DFT results

tin germanide SnGe [Amm2, no. 38], uniaxial [100] strain of -1% | DFT-PBEsol | V/N 22 Å³ per atom
calcium tantalum oxide CaTa2O6 [P4/mmm, no. 123] | DFT-PBEsol | V/N 13 Å³ per atom; vs experimental value: CaTa2O6 (Pnma): volume = 12.41 Å³/atom (diffraction)
Ta2GaC [P63/mmc], at 15 GPa | DFT-PBEsol | V/N 13 Å³ per atom
NbVReMoB4 [Amm2, no. 38] | DFT-r2SCAN | V/N 10 Å³ per atom
lead tin zinc selenide PbSnZnSe3 [P3m1, no. 156] | PET-OMat-S (machine-learned potential) (remark: doubtful: it relaxed to a cell whose proportions differ from the given one's by over 8%) | V/N 27 Å³ per atom
MnRhCoAl [F-43m] | HSE12s (remark: doubtful) | V/N 14 Å³ per atom
lead oxide PbO2 [Fm-3m, no. 225], under an applied pressure of 1.5 GPa | vdW-DF2 | V/N 14 Å³ per atom; vs experimental value: PbO2 (P42/mnm) at ambient pressure: volume = 13.87 Å³/atom (diffraction)
zirconium chromium nitride ZrCrN2 [P-6, no. 174] | DFT-r2SCAN | V/N 11 Å³ per atom